{"formula": "Ba2IrO4", "sg": "I4/mmm", "experiment": "Ba2IrO4 (I4/mmm): band gap = 0.11 eV (film, 295 K, optical absorption edge)", "xc": "r2SCAN+rVV10", "calculated E_gap [eV]": 0.00}
{"formula": "ZrTeS4", "sg": "P2/m", "case": "sheet, 4 layers", "xc": "r2SCAN+rVV10", "VBM depth below vacuum [eV]": 6.12}
{"formula": "monoclinic RuSrSi2", "sg": "P2_1/m", "xc": "PET-OMAD-S (machine-learned potential)", "G_Hill [GPa]": 55.93, "VRH-averaged elastic modulus E [GPa]": 142.0, "Hill-averaged Poisson ratio": 0.269, "longitudinal sound velocity v_l (polycrystalline) [km s⁻¹]": 5.729, "polycrystalline transverse sound velocity [km s⁻¹]": 3.220, "Debye temperature derived from elastic moduli [K]": 400.9}
{"formula": "SrFeN2", "sg": "P21/c", "xc": "r2SCAN+rVV10", "remark": "doubtful: it includes the strain energy of another functional's geometry", "formation energy from the elements [eV/atom]": -0.56}
{"formula": "orthorhombic AlAu2V8SiB4", "sg": "Imm2", "xc": "PBEsol", "D(E) averaged from about 0.4 eV below to about 0.4 eV above E_F [states/eV per atom]": 0.529, "formation energy referenced to the P-6m2 phases of V4AuAlB2 and V4AuSiB2 [meV atom⁻¹]": -3.162}
{"formula": "tetragonal NbTiZr2N4 (110) surface", "sg": "P4mm", "case": "11.1 Å film", "xc": "rev-vdW-DF2", "calculated E_gap [eV]": 0.00}
{"formula": "V2CoGa", "sg": "P4/mmm", "case": "Ru substituting for Co, 1 in 8", "xc": "r2SCAN+rVV10", "D(E) averaged from about 0.4 eV below to about 0.4 eV above E_F [states/eV per atom]": 0.755, "spin polarisation near the Fermi level [%]": 11.62, "cell spin magnetic moment [μ_B]": 12.26, "largest local spin magnetic moment μ_spin [μ_B]": 1.609}
{"formula": "MnSr2Ge2O7 melilite", "experiment": "a = 8.287, c = 5.319 Å (295 K, powder XRD)", "xc": "HSE06", "cell length a [Å]": 8.296, "c lattice constant [Å]": 5.337}
{"formula": "Y5PtZn4", "sg": "P4/mmm", "case": "(110) surface, 5.0 Å film", "xc": "r2SCAN+SOC", "D(E) averaged from about 0.2 eV below to about 0.2 eV above E_F [states/eV per atom]": 1.161}
{"formula": "Mo3S5Te", "case": "Va_Mo^{0} defect (next to 6 S) in a sheet, 27-atom cell, from the pure elements", "xc": "HSE06", "remark": "doubtful: it includes the strain energy of another functional's geometry", "E_f [eV]": 8.15}
{"formula": "tetragonal Sn2InAg12", "sg": "I4/m", "xc": "SCAN+rVV10", "D(E) averaged from about 0.4 eV below to about 0.4 eV above E_F [states/eV per atom]": 0.258}
{"formula": "cubic TmMg (110) surface", "sg": "Pm-3m", "case": "5.4 Å film", "xc": "r²SCAN", "surface formation energy [J/m²]": 0.64}